DFT results

crystal & space group & case & measured & method & remark & volume per atom [Å³ per atom] \\
\hline
Al1 Co8 Zr3 & #160 & ε_[0001] = -3.6%, uniaxial & - & DFT (PBE) & - & 13.2 \\
Ge3 N8 Si3 & #166 & ε$_{biax}$ = +1% in the (0001) plane & - & SevenNet-0 (machine-learned potential) & - & 9.5 \\
cubic perovskite CsSnI$_{3}$ & - & ε_[001] = +1.6%, uniaxial & unstrained CsSnI3 (Pnma): volume = 43.59 Å³/atom (300 K, diffraction) & PET-OMAD-S (machine-learned potential) & - & 46.6 \\
Bi1 H1 S1 & #129 & - & - & DFT (PBE) & - & 17.2 \\
O2 Sb1 & #33 & - & volume = 12.90 Å³/atom (diffraction) & DFT (PBEsol) & - & 13.0 \\
L12 TiCo$_{3}$ & #221 & - & volume = 11.38 Å³/atom (diffraction) & DFT (PBEsol) & - & 11.1 \\
S5 V2 & #65 & P = 0.5 GPa & - & MACE-MPA-0 (machine-learned potential) & - & 21.3 \\
SnHfSiO6 & P2 & at 4.5 GPa & - & SevenNet-l3i5 (machine-learned potential) & - & 19.1 \\
F7 Fe2 Sr1 & #5 & - & - & PBE+U & - & 13.6 \\
Mn2 Te3 & #167 & ε$_{biax}$ = +0.8% in the (0001) plane & - & DFT (PBEsol) & doubtful & 22.3 \\
B1 N2 Sb1 & #160 & ε$_{biax}$ = -2.4% in the (0001) plane & - & r2SCAN meta-GGA & - & 10.2 \\
Ag & #229 & - & Ag (Fm-3m): volume = 17.06 Å³/atom (diffraction) & optB86b-vdW & - & 17.2 \\